Simulation summary

## BaCuN (P42/mmc)
DFT-r2SCAN results
volume: 19.6 Å³/atom
experiment: BaCuN (C2/c): volume = 20.67 Å³/atom (diffraction)

## iron thorium ruthenium oxide FeThRuO₆ (P2₁/m, No. 11)
r2SCAN+U results
volume: 12.8 Å³/atom

## rubidium thorium bromide Rb₂ThBr₆ (P-3m1, No. 164)
r2SCAN+rVV10 results
volume: 35.9 Å³/atom

## strontium calcium molybdenum oxide SrCa₂MoO₆ (R3, No. 146), no spin
DFT-r2SCAN results
volume: 13.5 Å³/atom

## NaYBeS3 (Cmcm)
DFT-HSE06 results
volume: 21.2 Å³/atom

## LaAgCdAs2 (P3m1)
r2SCAN+rVV10 results
volume: 23.9 Å³/atom

## Fe6NiSn (R-3m)
DFT-r2SCAN results
volume: 12.8 Å³/atom

## rubidium potassium sulfide Rb₂K₄S₃ (Ama2, No. 40)
DFT-r2SCAN results
volume: 31.7 Å³/atom

## sodium barium fluoride Na₂BaF₄ (Pnma, No. 62)
DFT-r2SCAN results
volume: 15.1 Å³/atom

## calcium lutetium nickel boride CaLuNi₈B₂ (P6/mmm, No. 191)
DFT-r2SCAN results
volume: 11.9 Å³/atom

## perovskite CaCsF₃
DFT-PBE results
volume: 19.2 Å³/atom

## Li-Sr compound Li₄Sr (I4/mmm, No. 139)
DFT-r2SCAN results
volume: 28.9 Å³/atom